Computed values

## tetragonal Ho2InGe2 (space group P4/mbm, #127)
r2SCAN results
remark: 4f levels left out
calculated energy gap: 0.00 eV

## tetragonal MgAg3 (space group I4/mmm, #139)
r2SCAN results
calculated energy gap: 0.00 eV

## orthorhombic La2NiSi (space group Pmmn, #59)
r2SCAN results
calculated energy gap: 0.00 eV

## tetragonal InAs (space group P4_2/mnm, #136)
r²SCAN+rVV10 results
calculated energy gap: 0.24 eV
expt.: InAs (F-43m): band gap = 0.36 eV (300 K)

## perovskite GdRhO3
HSE06 results
calculated energy gap: 2.49 eV

## PdTi7Si16O48 (space group P2)
DD-r²SCANH with spin-orbit coupling results
calculated energy gap: 4.97 eV

## tetragonal SrTiO3 (space group I4/mcm, #140)
HSE06 results
calculated energy gap: 3.40 eV
expt.: band gap = 3.26 eV (perovskite, single crystal, 3 K, optical absorption)

## monoclinic Ag2CdSnSe3S (space group Cm, #8)
HSE06 results
calculated energy gap: 0.82 eV

## rhombohedral Ba6CaZr(BO3)6 (space group R-3, #148)
r²SCAN+rVV10 results
calculated energy gap: 4.78 eV

## 1T-TiS2
HSE06 results
calculated energy gap: 0.62 eV
expt.: band gap = 0.2 eV (approximate, degenerate semiconductor)

## triclinic SbTe2F6 (space group P-1, #2)
DD-RSH-CAM with spin-orbit coupling results
calculated energy gap: 2.14 eV

## Mg3ZnSe4 (space group I-42m)
G0W0 with spin-orbit coupling results
calculated energy gap: 4.00 eV

## Li2Hg3Cd6SnTe4Se8 (space group P-4)
G0W0 with spin-orbit coupling results
calculated energy gap: 1.26 eV

## Ca2GeO4 (space group Pnma)
DD-r²SCANH with spin-orbit coupling results
calculated energy gap: 7.23 eV

## tetragonal PbSiC2 (space group I-42d, #122)
HSE06 results
calculated energy gap: 2.21 eV

## rhombohedral TbInSe2 (space group R-3m, #166)
HSE06 results
remark: 4f levels left out
calculated energy gap: 1.24 eV

## triclinic ordered Zn2In1.5Al1.5SbN6 (space group P1, #1)
G0W0 with spin-orbit coupling results
calculated energy gap: 2.07 eV

## tetragonal Ac2O2Te (space group I4/mmm, #139)
HSE06 results
calculated energy gap: 2.96 eV

## tetragonal MgZn2F6 (space group P4_2/mnm, #136)
HSE06 results
calculated energy gap: 6.97 eV

## Na2PdPtCuAg (space group P-1)
r2SCAN results
calculated energy gap: 0.00 eV

## hexagonal Tl2S (space group P6_3/mmc, #194)
HSE06 results
calculated energy gap: 0.41 eV
expt.: Tl2S (R-3): band gap = 1.0 eV (approximate)

## orthorhombic NbWO5 (space group Pnma, #62)
r²SCAN+U results
calculated energy gap: 1.21 eV

## CuGe2P3 (space group Cc)
r2SCAN results
calculated energy gap: 0.18 eV
expt.: CuGe2P3 (phase not stated): band gap = 0.9 eV (298 K)

## La2ONBr (space group I-4m2)
HSE06 results
calculated energy gap: 2.39 eV

## BaSr2Nb6F20 (space group Cc)
r2SCAN results
calculated energy gap: 1.55 eV

## orthorhombic Ti2CuZnSi2 (space group Pmn2_1, #31)
r2SCAN results
calculated energy gap: 0.00 eV

## tetragonal CsPd6Te2 (space group P4/mmm, #123)
r2SCAN results
calculated energy gap: 0.00 eV

## Cu2SiO3 (space group Immm), no spin
HSE06 results
calculated energy gap: 3.38 eV

## tetragonal Mg4As2O (space group I4/mmm, #139)
r²SCAN+rVV10 results
calculated energy gap: 1.66 eV

## cubic ThPtSi (space group F-43m, #216), NM calculation
r2SCAN results
calculated energy gap: 0.83 eV

## Sr3PdO4 (space group P2/m)
HSE06 results
calculated energy gap: 1.86 eV

## monoclinic LiSr15(O2)16 (space group C2, #5)
r²SCAN0 results
calculated energy gap: 2.91 eV